cubic CuCs<sub>2</sub>SbBr<sub>6</sub> in Fm-3m, no. 225 was studied in r2SCAN with spin–orbit coupling, where its SOC-induced valence-band spin splitting equals 0.00 meV, its VB spin-splitting coefficient α equals 0.00 eV Å, its conduction-band spin splitting equals 0.00 meV and its conduction-band spin-splitting constant α equals 0.00 eV Å.
Within r2SCAN+rVV10, monoclinic C<sub>15</sub>H<sub>14</sub>O<sub>3</sub> in Pc, no. 7 is found to have a b-axis hole effective mass of 6.4 mₑ and a hole effective mass at 3° from the c axis of 19 mₑ.
Pt13Ag3 in Amm2 was studied in r2SCAN, where its Fermi-level density of states g(E<sub>F</sub>) in the presence of SOC equals 1.16 per eV per atom.
triclinic C<sub>11</sub>H<sub>15</sub>BO<sub>3</sub> in P-1, no. 2 was studied in HSE06, where its theoretical direct band gap equals 4.28 eV and its theoretical band gap with SOC equals 4.27 eV.
Within r2SCAN+rVV10 shifted to the HSE06 gap, triclinic C<sub>11</sub>H<sub>9</sub>ClN<sub>2</sub>O<sub>4</sub> in P-1, no. 2 is found to have a zero-frequency electronic refractive index of 2.01, a clamped-ion dielectric permittivity ε(∞) of 4.04, a 589 nm refractive index of 2.39, a birefringence in the long-wavelength limit of 0.813, a birefringence at a wavelength of 589 nm of 1.543 and a direct absorption edge (α = 1 μm⁻¹) of 2.21 eV.
Within r2SCAN, tetragonal Ni<sub>2</sub>LaP<sub>2</sub> in P4/nmm, no. 129 is found to have an interband ε<sub>2</sub> averaged over 800–2500 nm of 30.
Within r2SCAN+U, BaNi3V2O8(OH)2 in R-3m is found to have an average atomic basin volume of barium from Bader analysis of 25.6 Å^3, an average atomic basin volume of nickel from Bader analysis of 8.5 Å^3, an average atomic basin volume of vanadium from Bader analysis of 7.5 Å^3, an average atomic basin volume of oxygen from Bader analysis of 14.0 Å^3 and an average atomic basin volume of hydrogen from Bader analysis of 1.4 Å^3.
Within r2SCAN, Mg2HfPd3 in P4/mmm is found to have a plasma frequency of 5.97 eV, a v<sub>F</sub>,rms of 6.98 ×10⁵ m/s, a λ × ρ<sub>0</sub> of 10.0 ×10⁻¹⁶ Ω m², a lowest free-carrier plasma energy of 5.78 eV, a highest plasma frequency ω<sub>p</sub> in any direction of 6.34 eV and a ρ × λ (best axis) of 8.48 ×10⁻¹⁶ Ω m².
AuF3 in P6122 was studied in GW (G0W0@r2SCAN), where its theoretical direct band gap equals 4.63 eV, its spectral weight of the quasiparticle peak at the VBM equals 0.73, its Z factor at the conduction band edge equals 0.74, its theoretical band gap with SOC equals 4.47 eV and its theoretical smallest direct gap including spin–orbit coupling (SOC) equals 4.47 eV.
Within r2SCAN, orthorhombic AgBa<sub>2</sub>Ge<sub>3</sub> in Fddd, no. 70 is found to have a shortest Ge–Ge distance of 2.50 angstrom, a nearest-neighbour Ag–Ge distance of 2.62 angstrom and a nearest-neighbour Ba–Ge distance of 3.42 angstrom.
orthorhombic Ir<sub>2</sub>Mg<sub>2</sub>Sc in Cmmm, no. 65 was studied in r2SCAN, where its unscreened Drude ħω_p equals 5.12 eV, its minimum unscreened plasma energy over polarizations equals 4.55 eV, its lowest-energy plasmon equals 10.96 eV, its plasmonic figure of merit −ε′/ε″ at 633 nm equals 0.35, its solar-weighted absorptance of an optically thick sample equals 40 % and its visible light transmittance of a 10 nm film equals 29 %.
4H-plumbous iodide was studied in r2SCAN+rVV10, where its effective hole mass parallel to the ab plane equals 1.3 mₑ and its effective hole mass along the crystallographic c axis equals 0.80 mₑ.
Within r2SCAN, SrPuNi2P2 in P-3m1 is found to have a magnetization of 0.50 T and a degree of spin polarisation at the Fermi energy of 72 %.
Ba2Ti6O13 in C2/m was studied in r2SCAN+U (remark: One compound that might be among its lowest competing phases, BaTi7O14 (from the Materials Project, space group P-1, with 88 atoms in its primitive cell), went uncalculated, so the energy above the hull may be too low), where its convex hull distance ΔE<sub>hull</sub> equals 0.0 meV/atom.
monoclinic Ac<sub>2</sub>CeTl<sub>3</sub>Se<sub>6</sub> in C2/m, no. 12 was studied in r2SCAN+rVV10, where its electron density-of-states effective mass equals 10 mₑ, its N<sub>c</sub> at 300 K equals 8.2e+20 cm^-3, its separation between the lowest conduction band and the next one of the same spin equals 0.00 eV, its absolute energy difference between the majority- and minority-spin conduction band edges equals 0.39 eV, its hole DOS mass m<sub>dh</sub> equals 20 mₑ and its N<sub>v</sub> at 300 K equals 2.2e+21 cm^-3.
hexagonal Al<sub>3</sub>RuY<sub>10</sub> in P6<sub>3</sub>/mmc, no. 194 was studied in r2SCAN, where its reflectance at 450 nm equals 56 %, its reflectance at 550 nm equals 56 %, its reflectance at 633 nm equals 52 % and its reflectance at 650 nm equals 52 %.
cubic InCuNiMn in F-43m, no. 216 was studied in r2SCAN, where its shear modulus equals 43.6 GPa, its Young modulus equals 117 GPa, its transverse contraction ratio equals 0.35, its theoretical density equals 8.57 g/cm3, its bulk modulus of elasticity equals 128 GPa and its universal elastic anisotropy (A<sub>U</sub>) equals 4.2.
orthorhombic Cu<sub>2</sub>Ba<sub>2</sub>O<sub>5</sub> in Pna2<sub>1</sub>, no. 33 was studied in r2SCAN, where its bulk modulus equals 45 GPa.
Within r2SCAN+rVV10, Cd3Mn2Te5 in I-4m2 is found to have an average volume per atom of 33.0 Å3/atom.
trigonal MgGeIrO<sub>6</sub> in P-31c, no. 163 was studied in r2SCAN, where its spacing between the uppermost valence band and the next one of like spin equals 0.00 eV.
tetragonal In<sub>3</sub>Pt<sub>4</sub>Y<sub>2</sub>Ge in P-4m2, no. 115 was studied in r2SCAN, where its nearest-neighbour Pt–In distance equals 2.61 angstrom, its nearest-neighbour Pt–Ge distance equals 2.70 angstrom and its nearest-neighbour Y–Pt distance equals 3.11 angstrom.
tetragonal PdRb<sub>5</sub>PoO<sub>2</sub> in P4/mmm, no. 123 was studied in HSE06, where its theoretical direct band gap equals 1.78 eV.
Within r2SCAN+U, monoclinic MoMgNa<sub>2</sub>O<sub>4</sub> in P2/m, no. 10 is found to have an average volume per atom of 11.0 Å3/atom.
Within r2SCAN with spin–orbit coupling, triclinic Al<sub>3</sub>Sr<sub>2</sub>O<sub>6</sub>F in P-1, no. 2 is found to have a SOC-induced valence-band spin splitting of 0.00 meV, a VB spin-splitting coefficient α of 0.00 eV Å, a conduction-band spin splitting of 0.00 meV and a conduction-band spin-splitting constant α of 0.00 eV Å.